DFT results

Compound & Symmetry & experiment & Method & v_L [km/s] & Transverse speed of sound [km/s] & Debye temp. [K] \\
\hline
Mn5Si3-type Zr5Si3 & #193 & Debye temperature = 434 K (calorimetric, low-temperature specific heat) & r2SCAN+D4 & 6.60 & 3.92 & 482 \\
cubic Mo3Sb7 & #229 & Debye temperature = 283 K (polycrystal, calorimetric, relaxation calorimetry) & optB88-vdW & 4.57 & 2.48 & 290 \\
hexagonal Co2Al5 & #194 & Debye temperature = 601 K (single crystal, calorimetric, relaxation calorimetry) & DFT-LDA & 7.67 & 4.53 & 634 \\
LaFe4Sb12 & Im-3 & longitudinal speed of sound = 4.6 km/s (skutterudite, 298 K, 99% dense), transverse speed of sound = 2.71 km/s (skutterudite, 298 K, 99% dense), Debye temperature = 305 K & DFT (PBEsol) & 4.73 & 2.76 & 324 \\
hexagonal Sc3In & - & Debye temperature = 343 K (from elastic constants, sound velocity) & RPBE & 5.02 & 2.94 & 335 \\
zinc-blende AlAs & - & longitudinal speed of sound = 5.7 km/s (approximate, derived from GaAs/AlAs superlattice line frequencies with elastic model, along growth axis, Raman folded acoustic phonons), Debye temperature = 417 K (cubic, 300 K) & rev-vdW-DF2 & 5.82 & 3.34 & 384 \\
LiTi2O4 spinel & - & Debye temperature = 685 K (spinel, 10 K, calorimetric, specific heat T^3 term) & BLYP & 7.76 & 4.38 & 648 \\
rock-salt ZrC & Fm-3m & longitudinal speed of sound = 8.24 km/s (298 K), Debye temperature = 700 K (from elastic constants, per gram-atom of alloy) & vdW-DF-cx & 8.30 & 5.04 & 707 \\
diamond-cubic Ge & Fd-3m & longitudinal speed of sound = 5.4 km/s, transverse speed of sound = 3.1 km/s (293 K), Debye temperature = 360 K (approximate value) & vdW-DF3-opt2 & 4.90 & 3.00 & 343 \\
tiemannite (HgSe) & - & Debye temperature = 151 K & r2SCAN+D4 & 2.96 & 1.29 & 139 \\
tetragonal TlSe & - & Debye temperature = 180 K (tetragonal) & revTPSS & 2.35 & 1.34 & 145 \\
marcasite-type RuSb2 & #58 & Debye temperature = 359 K (single crystal, calorimetric, specific heat) & revPBE+D3 & 5.20 & 3.06 & 363 \\
Laves phase CsBi2 & - & Debye temperature = 123 K (single crystal, calorimetric, low-temperature specific heat) & PBE+D3 & 2.39 & 1.21 & 121 \\
hexagonal TaB2 & - & Debye temperature = 545 K & revPBE & 6.76 & 3.97 & 621 \\
B20 PdGa & - & - & LAK & 4.36 & 2.19 & 293 \\
cubic InP & #216 & longitudinal speed of sound = 4.99 km/s, transverse speed of sound = 3.1 km/s, Debye temperature = 321 K & BEEF-vdW & 4.66 & 2.59 & 285 \\
orthopyroxene-type MnGeO3 & - & Debye temperature = 230 K (orthopyroxene (enstatite type), calorimetric, from heat capacity between 15.6 and 29 K); MnGeO3 (ilmenite structure, R-3): longitudinal speed of sound = 6.96 km/s (polycrystal), transverse speed of sound = 3.61 km/s (polycrystal) & DFT (PBEsol) & 5.50 & 2.79 & 405 \\
tetragonal Ba2Cu3O4Cl2 & #139 & - & optB88-vdW & 4.23 & 2.20 & 254 \\
fluorite-type CoSi2 & Fm-3m & Debye temperature = 520 K (calorimetric, low-temperature specific heat) & optB88-vdW & 7.24 & 3.60 & 508 \\
rhombohedral B4C & - & longitudinal speed of sound = 13.89 km/s (ceramic, hot pressed, 97% purity, 99% dense, average of seven samples, ultrasonic pulse-echo), transverse speed of sound = 8.84 km/s (ceramic, 298 K, ultrasonic), Debye temperature = 1300 K (rhombohedral) & MS2 & 14.1 & 8.74 & 1472 \\
tetragonal TiRh & #123 & TiRh (phase not stated): Debye temperature = 383 K (calorimetric) & PBE+D3 & 5.74 & 2.57 & 355 \\
half-Heusler TiNiSn & F-43m & Debye temperature = 417 K (calorimetric, low-temperature specific heat) & optB88-vdW & 5.49 & 3.06 & 392 \\
LuNi2B2C & I4/mmm & Debye temperature = 360 K (calorimetric, specific heat) & r2SCAN+D4 & 6.07 & 3.13 & 472 \\
orthorhombic GdMnO3 & - & Debye temperature = 474 K (orthorhombic, 300 K) & r2SCAN meta-GGA & 5.91 & 3.12 & 457 \\